Simulation summary

- CdHgTe<sub>4</sub>Zn<sub>2</sub> (P-42m): SOGGA (remark: without LO-TO splitting) maximum zone-center phonon frequency (no LO-TO splitting) 173 cm^-1
- BaO<sub>8</sub>Si<sub>2</sub>Sr<sub>2</sub>Zn (P-3m1), -2.25% biaxial strain in the (11-20) plane, other dimensions held: r²SCAN energy difference ΔE with respect to the unstrained lattice 12.74 meV/atom, mean biaxial stress (tension positive) -7.343 GPa
- Ag2AlInSeS3 (P1): PBEsol m<sub>e</sub>* 0.13 mₑ
- Bi<sub>4</sub>GaIn<sub>3</sub> (P-4m2): LDA formation enthalpy 0.02 eV atom⁻¹
- rock-salt GaTe (Fm-3m): HISS atomic volume 24.9 A^3/atom [experimental value: GaTe (C2/m): volume = 29.94 Å³/atom (diffraction)]
- As<sub>3</sub>B<sub>2</sub>Ga (P3m1): LDA calculated energy band gap 0.15 eV
- SnTi<sub>2</sub> (P6<sub>3</sub>/mmc): PET-OMAD-S (machine-learned potential) formation enthalpy -0.41 eV atom⁻¹
- Ni2Ge2STe3 (R3m): HSE06 formation enthalpy -0.12 eV atom⁻¹
- CsPSSe2 (Immm): PBEsol+D3(BJ) (remark: doubtful: it relaxed to a cell whose proportions differ from the given one's by over 8%) formation enthalpy -0.62 eV atom⁻¹
- As<sub>4</sub>GaIn<sub>3</sub> (P2/m), at 6 GPa: r²SCAN electronic density of states near the Fermi level (within about 0.2 eV) 0.325 states/eV per atom
- AlIn<sub>2</sub>P<sub>3</sub> (P3m1): GLLB-SC calculated direct band gap 2.253 eV
- Ba<sub>3</sub>O<sub>9</sub>PbZr<sub>2</sub> (P-3m1), -1.5% biaxial strain in the (0001) plane: r²SCAN static dielectric constant 37.7
- BSc<sub>2</sub> (P-3m1), on the lattice of Sc2C: rVV10 (remark: without LO-TO splitting) maximum zone-center phonon frequency (no LO-TO splitting) 525 cm^-1
- BaAlCu2 (R3m): SevenNet-l3i5 (machine-learned potential) (remark: without LO-TO splitting) maximum zone-center phonon frequency (no LO-TO splitting) 275 cm^-1
- MgGeAsP (I212121): r²SCAN ρ<sub>calc</sub> 3.620 g/cm^3, mean NN distance 2.416 Å, lattice constant a 5.811 Å, b 5.892 Å, c 10.87 Å, mean P–neighbor distance (4 nearest neighbors) 2.448 Å
- CsZnScF6 (P312): r2SCAN+SOC atomic volume 18.7 A^3/atom